Formula & Space group & System & Method & Ionization potential [eV] & expt. \\
\hline
(1 1 0)-oriented zinc-blende gallium monophosphide surface & - & 9.7 Å thick film & PBE+D3 & 5.36 & ionisation energy 5.95 eV ((110) face) \\
(1 0 0)-oriented orthorhombic GeSc2SeTe3 surface & Imm2 & 14.3 Å thick film & PBEsol & 4.69 & - \\
monoclinic BiSbTe3 & C2/m & isolated sheet, 2L & HSE06 & 4.95 & - \\
(11-20)-oriented CuPt-ordered GaP0.5As0.5 surface & - & 4.0 Å thick film & LDA & 5.53 & - \\